Relaxed structures from a DFT study of Re on In's site in InSb (F-43m)

They can include metastable forms and reference structures, such as a clean host or a free molecule. Learned potentials proposed many of the starting structures, and made any amorphous part.

A periodic cell (In26ReSb27, charge +1, net moment 1 μB), relaxed in DD-RSH-CAM:
54
Lattice="9.7811 0 -9.7811 0 9.7811 -9.7811 9.7811 9.7811 0" pbc="T T T"
Sb 11.26 11.274 -18.074
Sb 18.033 18.037 -18.022
Sb 14.67 14.663 -17.931
In 13.026 9.799 -16.316
In 13.049 16.302 -16.299
Sb 11.427 8.168 -14.658
Sb 8.159 11.408 -14.654
Sb 14.678 11.436 -14.664
Sb 11.422 14.669 -14.663
Sb 17.934 14.667 -14.671
Sb 14.675 17.938 -14.667
In 6.52 6.517 -13.037
In 9.785 9.776 -13.027
In 16.333 9.8 -13.011
In 13.039 13.038 -13.02
Sb 11.42 4.915 -11.402
Sb 8.148 8.148 -11.413
Sb 14.675 8.17 -11.408
Sb 4.909 11.416 -11.405
Sb 11.411 11.407 -11.404
Sb 8.158 14.673 -11.399
Sb 14.681 14.663 -11.398
Sb 18.094 11.284 -11.26
Sb 11.325 18.04 -11.304
In 9.784 6.54 -9.778
In 6.53 9.778 -9.78
In 13.036 9.779 -9.775
In 9.782 13.032 -9.78
Re 9.782 19.504 -9.776
In 6.547 3.248 -9.742
In 3.263 6.54 -9.749
Sb 8.155 11.407 -8.153
Sb 11.407 14.668 -8.158
Sb 8.155 4.913 -8.148
Sb 11.417 8.149 -8.144
Sb 4.901 8.167 -8.139
Sb 14.658 11.414 -8.149
In 6.53 0.037 -6.526
In 3.257 3.281 -6.511
In 9.748 3.267 -6.518
In 0.042 6.537 -6.512
In 6.515 6.528 -6.505
In 9.781 9.776 -6.528
In 6.534 13.038 -6.53
Sb 4.893 4.892 -4.887
Sb 8.147 8.167 -4.89
Sb 11.408 11.405 -4.902
In 0.05 3.268 -3.251
In 6.53 3.281 -3.261
In 3.283 6.531 -3.26
In 9.759 6.538 -3.253
In 3.259 0.037 -3.244
In 3.244 3.248 -0.022
In 6.531 6.541 -0.012

A periodic cell (In26ReSb27, charge +1, net moment 3 μB), relaxed in DD-RSH-CAM:
54
Lattice="9.7811 0 -9.7811 0 9.7811 -9.7811 9.7811 9.7811 0" pbc="T T T"
Sb 11.35 11.258 -17.982
Sb 18.022 18.041 -18.025
Sb 14.675 14.673 -17.932
In 9.809 6.555 -16.3
In 13.071 9.791 -16.269
In 9.784 13.028 -16.305
In 13.042 16.301 -16.301
Sb 11.425 8.162 -14.655
Sb 8.165 11.415 -14.65
Sb 14.677 11.448 -14.665
Sb 11.415 14.675 -14.664
Sb 17.943 14.672 -14.669
Sb 14.676 17.93 -14.667
In 16.281 9.786 -13.065
In 6.528 6.517 -13.033
In 9.787 9.777 -13.024
In 13.036 13.048 -13.022
Sb 11.41 4.886 -11.394
Sb 8.153 8.147 -11.409
Sb 14.669 8.162 -11.411
Sb 4.908 11.414 -11.395
Sb 11.41 11.413 -11.403
Sb 8.16 14.679 -11.403
Sb 14.678 14.671 -11.396
Sb 18.002 11.242 -11.348
Sb 11.315 18.039 -11.325
Re 9.788 0.015 -9.775
In 6.548 3.239 -9.754
In 9.785 6.53 -9.777
In 16.311 6.547 -9.793
In 6.537 9.777 -9.776
In 13.032 9.776 -9.78
In 3.248 13.021 -9.779
In 9.782 13.04 -9.779
In 3.256 6.554 -9.749
Sb 8.169 4.886 -8.151
Sb 8.156 11.412 -8.152
Sb 14.658 11.41 -8.155
Sb 11.406 14.675 -8.154
Sb 11.414 8.148 -8.146
Sb 4.904 8.165 -8.139
In 6.529 0.055 -6.515
In 3.267 3.283 -6.515
In 6.524 6.52 -6.516
In 9.778 9.775 -6.529
In 6.536 13.048 -6.528
Sb 4.894 4.895 -4.886
Sb 8.148 8.158 -4.896
Sb 11.406 11.411 -4.907
In 3.264 0.055 -3.253
In 6.524 3.281 -3.254
In 3.269 6.52 -3.252
In 9.772 6.546 -3.255
In 0.024 3.246 -3.24
